{"formula": "Lu₃GeSe₂", "sg": "Immm", "xc": "r²SCAN+rVV10", "calculated bandgap [eV]": 0.00}
{"formula": "KAl3GeSb2", "sg": "Pnnm", "xc": "hybrid DFT (HSE06)", "calculated bandgap [eV]": 1.26}
{"formula": "In₂Al₂SnTe₄", "sg": "C2", "xc": "hybrid DFT (HSE06)", "calculated bandgap [eV]": 1.80}
{"formula": "cesium platinide (Cs₂Pt)", "sg": "P6₃/mmc", "case": "no spin", "xc": "r²SCAN+rVV10", "calculated bandgap [eV]": 2.07}
{"formula": "Rb3NaEr2(IO3)F9", "sg": "R3m", "xc": "DFT (r2SCAN)", "remark": "4f levels left out", "calculated bandgap [eV]": 5.46}
{"formula": "BaCaTaN₃", "sg": "C2/c", "xc": "hybrid DFT (HSE06)", "calculated bandgap [eV]": 2.61}
{"formula": "LaMg2TaN4", "sg": "I-42m", "xc": "DD-RSH-CAM with spin-orbit coupling", "calculated bandgap [eV]": 3.92}
{"formula": "TaSbO₄", "sg": "Cc", "expt.": "TaSbO4 (Pna21): band gap = 3.7 eV (powder, diffuse reflectance)", "xc": "hybrid DFT (HSE06)", "calculated bandgap [eV]": 3.69}
{"formula": "ZnTiWO₆", "sg": "P3", "xc": "hybrid DFT (HSE06)", "calculated bandgap [eV]": 4.65}
{"formula": "Y₃C", "sg": "Immm", "xc": "rev-vdW-DF2", "calculated bandgap [eV]": 0.00}
{"formula": "Mg₈TiSn₇N₁₆", "sg": "Pmc2₁", "xc": "hybrid DFT (HSE06)", "calculated bandgap [eV]": 2.40}
{"formula": "Ag₃CuZnBeSi₂Se₇S", "sg": "P1", "xc": "r²SCANh", "calculated bandgap [eV]": 2.28}
{"formula": "CoF2", "sg": "Pa-3", "xc": "hybrid DFT (HSE06)", "calculated bandgap [eV]": 5.02}
{"formula": "Li3Nb3MoRu4Ge4", "sg": "R3m", "case": "no spin", "xc": "hybrid DFT (HSE06)", "calculated bandgap [eV]": 0.60}
{"formula": "MgNb₂O₄", "sg": "Pbcn", "xc": "G0W0 with spin-orbit coupling", "calculated bandgap [eV]": 2.27}
{"formula": "KInSiTe₄", "sg": "I222", "xc": "hybrid DFT (HSE06)", "calculated bandgap [eV]": 1.47}
{"formula": "lutetium borate (LuBO₃)", "sg": "P6₃/m", "xc": "PBE0", "calculated bandgap [eV]": 5.45}
{"formula": "KSrGeNbO6", "sg": "F-43m", "xc": "DD-r²SCANH with spin-orbit coupling", "calculated bandgap [eV]": 5.30}
{"formula": "aluminum nitride (AlN)", "expt.": "band gap = 6.28 eV (hexagonal, 0 K)", "xc": "hybrid DFT (HSE06)", "calculated bandgap [eV]": 5.60}
{"formula": "ZnSnO2", "sg": "P42/m", "xc": "TASK", "calculated bandgap [eV]": 1.21}
{"formula": "CuSi2N3", "sg": "Cmc21", "xc": "hybrid DFT (HSE06)", "calculated bandgap [eV]": 3.48}
{"formula": "zinc tantalate (ZnTa₂O₆)", "sg": "Imm2", "expt.": "ZnTa2O6 (Pbcn): band gap = 4.36 eV", "xc": "r²SCANh", "calculated bandgap [eV]": 4.27}
{"formula": "CdGaAsS", "sg": "R3m", "xc": "hybrid DFT (HSE06)", "calculated bandgap [eV]": 1.47}
{"formula": "Al₂SiO₅", "sg": "C2/c", "expt.": "Al2SiO5 (Pnma): band gap = 9.1 eV (single crystal, XPS valence edge plus core-level electron energy loss onset)", "xc": "hybrid DFT (HSE06)", "calculated bandgap [eV]": 8.00}